According to PET-MAD-S 1.6+D3(BJ) (machine-learned potential), AlSc$_{2}$Rb$_{3}$Sb$_{3}$H$_{3}$ (space group R3) has a volume of 28.7 Å³ per atom.

At the DFT-LDA level, La$_{4}$C$_{4}$SO$_{3}$ (space group Cm) (remark: doubtful) shows a hole mass (harmonic mean over directions) of 1.758 m_e.

According to HSE06 hybrid DFT, BaFeO3 (space group Pm-3m) (-1.5% biaxial strain in the (001) plane) has a volume of 12.0 Å³ per atom. Measurements on unstrained BaFeO3 (R3m) find a volume of 13.08 Å³/atom (293 K, diffraction).

According to r2SCAN meta-GGA, AuCsTe$_{2}$Se (space group C2/c) has a volume of 37.9 Å³ per atom.